Computed values

## LiSrCuF₆ (lithium strontium copper fluoride) (space group P312), uniaxially strained by +2.25% along [1-100], zero transverse strain
DFT-HSE06 results
remark: without LO-TO splitting
ω_max(Γ): 517 cm^-1

## NaCuSe (sodium copper selenide) (space group Cmcm)
r2SCAN+D3(BJ)-ATM results
atomic volume: 21.0 Å³ per atom
lab value: NaCuSe (P4/nmm): volume 19.11 Å³/atom (diffraction)

## Ca₃CoC₄ (calcium cobalt carbide) (space group C2/m), under biaxial strain of +1% in the (100) plane, other dimensions fixed
DFT-r2SCAN results
remark: without LO-TO splitting
ω_max(Γ): 1639 cm^-1

## PbMg₂H₆ (lead magnesium hydride) (space group P4/mmm)
vdW-DF-C09 results
lowest zone-center optical phonon frequency (negative if imaginary): -135.2 cm^-1

## Ba-Sc-Al compound BaScAl (space group P4/nmm)
revTPSS results
density of states within about 0.2 eV of the Fermi energy: 0.704 states/eV per atom

## PbCO2Cl (space group C2/m), +1% biaxial strain in the (010) plane
MACE-MPA-0 (machine-learned potential) results
atomic volume: 18.1 Å³ per atom

## Ag-Al compound Ag₃Al (space group P6₃/mmc)
DFT-r2SCAN results
atomic volume: 16.6 Å³ per atom

## ordered PbGe₀.₂₅Sn₀.₇₅ (space group P2)
PET-OMat-S (machine-learned potential) results
atomic volume: 38.3 Å³ per atom

## VW₂S₄ (vanadium tungsten sulfide) (space group C2/m)
DFT-PBEsol results
bulk modulus B_0: 123 GPa

## Au₂Pt₄MnMgN₂ (space group I4/mmm), fixed MgMnNi₄Au₂N₂ cell
AM05 results
magnetic moment: 0.34 μB/atom

## ordered AlP₀.₂₅As₀.₇₅ (space group R3m)
WC results
atomic volume: 22.3 Å³ per atom

## V-Re compound V₃Re (space group P4/mmm)
mBEEF results
density of states within about 0.2 eV of the Fermi energy: 0.840 states/eV per atom
avg. Fermi velocity v_F: 4.855 10⁵ m/s